MgHfS3 (Fddd) by r2SCAN -> mass per unit volume 4.67 g/cm^3, ΔE vs. competing phases 27 meV atom⁻¹, E_coh 5.11 eV/atom
NaTaWH6 (F-43m) by HSE06 -> theoretical band gap Eg 1.60 eV
quadruple perovskite NaMn7O12 (Im-3) by r2SCAN -> average binding energy of the Na atoms 3.28 eV/atom, volume change upon sodium uptake relative to the sodium-free structure 3.9 %, V_avg for 100% Na extraction 3.28 V, energy of the fully Na-extracted structure relative to competing phases 43 meV atom⁻¹, E_hull after complete Na extraction 43 meV atom⁻¹
BaHgPb (P-6m2) by r2SCAN -> compression modulus 33 GPa
FeCr4VS8 (P2/m) by r2SCAN -> maximum local moment m_max 3.31 μ_B, magnetization 0.00 T, energetic preference for ferromagnetism over the lowest-lying alternative ordering -96 meV per magnetic atom
Cu2MgI4 (I-42m) by r2SCAN+rVV10 -> theoretical band gap Eg 2.44 eV
Sr3NiTaO7 (Cmcm) by r2SCAN+U -> mass per unit volume 6.50 g/cm^3, ΔE vs. competing phases 8 meV atom⁻¹
KWOF2 (I212121) by r2SCAN+rVV10 -> theoretical min. direct gap 1.44 eV
Co3As2O6 (I-43m) by r2SCAN+U -> theoretical min. direct gap 2.82 eV
LiCaC2N (Cm), gap: HSE06, wavelength: 589, thickness: 500 by r2SCAN with independent particles and HSE06's gap, where absorption reaches 1 per μm (remark: by direct transitions alone, 0.30 eV above the indirect gap) -> threshold energy hν for an absorption coefficient of 1 per micron 3.52 eV
Pr4CoIr3O14 (R-3m), no spin by r2SCAN+U -> enthalpy of formation -2.22 eV/atom
Sc2NiGe (P21/m) by PBE -> magnetic moment per atom 0.00 μB per atom
AuIrS2 (P2/c) by vdW-DF3-opt2 -> magnetic moment per atom 0.00 μB per atom
LaLuO3 (R3c) by HSE06 -> enthalpy of formation -3.58 eV/atom
CsCuO (Cmcm) by r2SCAN+rVV10 -> mass per unit volume 4.67 g/cm^3, ΔE vs. competing phases -48 meV atom⁻¹, E_coh 3.68 eV/atom
α-CsCl (Pm-3m) by PBE -> mean atomic volume 37.2 A^3/atom [experimental value: volume = 34.84 Å³/atom (diffraction)]
AgTcCl6 (P-1) by r2SCAN -> mass per unit volume 3.72 g/cm^3, ΔE vs. competing phases 13 meV atom⁻¹, E_coh 2.91 eV/atom, total density of states (TDOS) at EF 0.40 per eV per atom
SiNH (Pca21) by evGW0 from PBE -> minimum direct band gap (evGW0) 7.98 eV
K6MgSi8 (R-3) by HSE06 -> theoretical band gap Eg 2.25 eV
LiScTe2 (P-3m1), element: Sc by r2SCAN+U+V (U and V by linear response) -> highest r2SCAN+U+V on-site magnetic moment 0.00 μ_B
Ca2Pt9B4 (P-3m1) by r2SCAN -> enthalpy of formation -0.64 eV/atom
FeV2O4 (I41/amd) by r2SCAN -> maximum local moment m_max 3.47 μ_B, magnetization 0.00 T, magnitude of the spin polarization at the Fermi level 100 %, energetic preference for ferromagnetism over the lowest-lying alternative ordering -168 meV per magnetic atom [experimental value: FeV2O4 (spinel, Fd-3m): saturation moment per atom = 0.151 μB (4 K)]
GaPO4 (C2221) by HSE06 -> mean atomic volume 14.9 A^3/atom [experimental value: volume = 13.89 Å³/atom (diffraction)]
AlOCl (P42/nmc), gap: HSE06 by the Bethe-Salpeter equation (on r2SCAN's bands, from HSE06's gap) -> first bright exciton energy (based on the HSE06 gap) 6.06 eV